Calculated properties

| Crystal | Space group | Case | Theory | Computed Eg (direct) [eV] | experiment |
|---|---|---|---|---|---|
| InGaTe2 | - | sheet | HSE03 | 1.797 | - |
| wurtzite-stannite copper zinc silicon sulfide | - | - | PBE | 1.384 | smallest direct gap = 3.32 eV (wurtz-stannite, 300 K) |
| Al3 As1 Bi1 Sb1 | P3m1, trigonal | - | rSCAN | 0.258 | - |
| Cd5ZnSSe5 | Cm | +2.4% uniaxial strain along [010] | LAK | 1.463 | - |
| 8H-silicon carbide | - | - | RPBE | 2.866 | SiC (3C, F-43m): smallest direct gap = 6.0 eV (298 K) |
| KLuS2 (potassium lutetium sulfide) | R-3m, rhombohedral | +1.5% biaxial strain in the (10-10) plane | HSE06@PBE | 4.299 | - |
| wurtzite CuCl | P63mc | - | optB86b-vdW | 0.628 | CuCl (F-43m): band gap = 3.4 eV (0 K) |
| BaPbZr2O6 | Pmm2 | +1% biaxial strain in the (001) plane | HSE06@PBE | 4.791 | - |
| In1 N7 Sc6 | R-3m, rhombohedral | +3% biaxial strain in the (0001) plane | LDA | 1.156 | - |
| Ga1 N2 Y1 | R-3m, rhombohedral | - | PBEsol | 1.918 | - |
| Ca1 Cd1 O8 S2 | Amm2, orthorhombic | +2.4% uniaxial strain along [100], other dimensions held | LDA | 3.686 | - |
| O5 Ti1 W1 | I4mm, tetragonal | - | PBE0 | 2.727 | - |
| Sr2HfSnO6 | P4/mmm | - | B3LYP | 5.849 | - |
| In1 O3 Sc1 | R-3c, rhombohedral | - | PBEsol | 1.943 | - |
| Ba2 O6 Ti1 Zr1 | Fm-3m, cubic | -1% uniaxial strain along [111] | r2SCAN | 2.776 | - |
| rhombohedral aluminium carbide | - | - | PBE | 2.079 | - |
| InNbO4 (indium niobate) | P21/c, monoclinic | - | PBE | 2.399 | - |
| La2O3 (lanthana) | P6/mmm, hexagonal | -1% biaxial strain in the (0001) plane | HSE06@PBE | 3.439 | La2O3 (C-form, Ia-3): optical gap = 5.6 eV (film, onset of strong absorption, UV absorption edge) |
| rutile titania | P42/mnm, tetragonal | +3% uniaxial strain along [001] | HSE06 | 3.344 | unstrained TiO2 (rutile, P42/mnm): smallest direct gap = 3.2 eV |
| Hf1 O8 Ti1 Zr2 | Pmm2, orthorhombic | at 6 GPa | optB86b-vdW | 1.845 | - |
| magnesite (magnesium carbonate) | R-3c, rhombohedral | - | GW (G0W0 from PBEsol) | 8.742 | - |
| C5 Pb1 Si4 | I-4m2, tetragonal | - | GFN1-xTB (tight binding) | 1.952 | - |
| AuI (gold monoiodide) | P42/ncm, tetragonal | - | PBE0 | 3.225 | - |
| SiO2 (silicon dioxide) | Imma, orthorhombic | -0.8% biaxial strain in the (100) plane | revPBE+D3(BJ) | 5.530 | unstrained SiO2 (P42/mnm): optical gap = 8.75 eV (single crystal, 290 K, optical absorption threshold) |
| K2TeO3 (potassium tellurite) | P-3, trigonal | -4.5% biaxial strain in the (0001) plane, other dimensions held | BLYP | 3.719 | - |
| As1 Ca3 Sb1 | Pm-3m, cubic | - | PBE+D3(BJ) | 0.499 | - |
| Bi1 Ge1 S4 Sb1 | R3m, rhombohedral | - | LDA | 0.152 | - |
| Al1 As1 Ga1 P1 | P3m1, trigonal | -0.5% biaxial strain in the (0001) plane | GLLB-SC | 2.167 | - |
| B2 Ga1 N4 Sc1 | P-42m, tetragonal | -0.8% uniaxial strain along [110] | r2SCANh | 3.686 | - |
| anatase-type SnO2 | I41/amd | -4.5% biaxial strain in the (100) plane, other dimensions held | GW (G0W0 from PBE) | 4.784 | unstrained SnO2 (rutile, P42/mnm): band gap = 3.5 eV |
| cubic perovskite cesium cadmium fluoride | - | +1% uniaxial strain along [110] | PBE0@PBE | 7.465 | - |
| MgCr2O4 (magnesium chromite) | I41/amd, tetragonal | - | r2SCAN | 2.519 | MgCr2O4 (Fd-3m): band gap = 3.47 eV (nanostructure, UV-vis absorbance) |